At the HSE06@PBE level, rock-salt silver monochloride (Fm-3m) (constrained to the NaCl lattice) shows a calculated energy gap of 2.36 eV. In experiments on unstrained AgCl (Fm-3m), the band gap is 3.0 eV.

At the r2SCAN0 level, Y2ScInN4 (C2/m) (-1.2% uniaxial strain along [001]) shows a calculated energy gap of 2.97 eV.

According to GW (G0W0@PBE), CSiO4 (I-4) has a calculated energy gap of 9.81 eV.

According to WC, tantalum dioxide chloride (P4₂/mmc) (P = 4.5 GPa) has a calculated energy gap of 0.44 eV.

At the PBE+rVV10L level, ordered Mo₀.₅W₀.₅STe (P-6m2) (remark: doubtful: the gap is so narrow that the bands may be crossed or inverted) shows a calculated energy gap of 0.04 eV.

According to HSE06@PBE, W4S3Se5 (Cm) (+0.75% biaxial strain in the (100) plane) has a calculated energy gap of 1.22 eV.

According to HSE06@PBE, hafnium(IV) oxide (Pca2₁) has a calculated energy gap of 6.30 eV. Measurements on HfO2 (phase not stated) find a band gap of 5.8 eV.

At the GW (G0W0@PBE) level, α-dilithium oxide shows a calculated energy gap of 7.36 eV. Measurements on it find a band gap of 8.0 eV (single crystal).